First-principles data

Measurements on RuB2 (Pmmn) find a band gap of 0 eV (orthorhombic layered, puckered boron honeycomb, metallic, no gap). At the rMS-RPBEl level, orthorhombic RuB2 shows a calculated band gap of 0.00 eV.
At the HISS level, Sr7CaP4 (space group R3m, #160) shows a calculated band gap of 0.00 eV.
At the HISS level, Fr2MoOI5 (space group I4mm, #107) (remark: not the ground state) shows a calculated band gap of 2.14 eV.
At the r2SCAN meta-GGA level, YGaAl2N4 (space group Pmm2, #25) (+1.2% axial strain in the [010] direction) shows a calculated band gap of 2.34 eV.
According to optB88-vdW, Zr2N2O (space group C2/m, #12) has a calculated band gap of 2.24 eV.
When unstrained La2O3 (hexagonal, P-3m1) is measured, the band gap is 5.8 eV. At the LAK level, hexagonal La2O3 (space group P-3m1, #164) (+2.4% (10-10) biaxial strain, out-of-plane dimension fixed) shows a calculated band gap of 4.21 eV.
At the revTPSS level, BaSrPCl (space group R3m) shows a calculated band gap of 1.38 eV.
According to HSE06 hybrid DFT, Li2TlNO4 (space group I-42m, #121) has a calculated band gap of 4.26 eV.
According to HISS, Ba3Bi2 (space group P-3m1, #164) has a calculated band gap of 0.77 eV.
Experiment gives CuTlTe2 (phase not stated) a band gap of 0.9 eV. At the HISS level, chalcopyrite CuTlTe2 (remark: doubtful) shows a calculated band gap of 0.47 eV.
According to HSE06 hybrid DFT, In3GaAl2P6 (space group P-4m2, #115) has a calculated band gap of 2.26 eV.
According to HSE06 hybrid DFT, In4AlP3N2 (space group Cm, #8) has a calculated band gap of 0.30 eV.
According to r2SCAN meta-GGA, SiGe3O8 (space group P-4, #81) has a calculated band gap of 4.92 eV.
At the HSE06 hybrid DFT level, Al3AsSb2 (space group Imm2, #44) (at p = 4.5 GPa) shows a calculated band gap of 1.55 eV.
According to HISS, MoAl5 (space group P-62m, #189) has a calculated band gap of 0.00 eV.
At the HSE06 hybrid DFT level, Cu2InScSe3S (space group P1, #1) shows a calculated band gap of 2.03 eV.